* Al3GaN4 [Pm-3m, no. 221]: PET-OMAD-S (machine-learned potential) energy of mixing from AlN and GaN in the Fm-3m structure 24.11 meV/atom
* HgTe [F-43m, no. 216]: PET-OMat-S (machine-learned potential) volume 37.1 Å³/atom; vs experimental value: volume 33.85 Å³/atom (diffraction)
* Ti3MoN2 [Imma]: r2SCAN (remark: without LO-TO splitting) top optical phonon 664 cm-1
* SnGe2Si5 [Pmm2, no. 25], -1.2% equibiaxial strain in (100): r2SCAN lowest optical phonon at the zone centre (negative if imaginary) 73.12 cm⁻¹
* CuNiGaAl [P4mm], on the lattice of PdNiGaAl: PBEsol resistivity times mean free path, ρλ (in the basal plane) 9.928 10⁻¹⁶ Ω m², resistivity times mean free path, ρλ (along c) 13.20 10⁻¹⁶ Ω m²
* IrAgSn4 [P4/mmm, no. 123]: LDA density of states within about 0.4 eV of the Fermi level 0.449 states/eV per atom
* ZnTlAlSe3Te [P1]: DD-r2SCANH calculated band gap 1.57 eV
* CdPt5P [P4/mmm], on the lattice of MgPt5P: vdW-DF-C09 density of states within about 0.2 eV of the Fermi level 0.450 states/eV per atom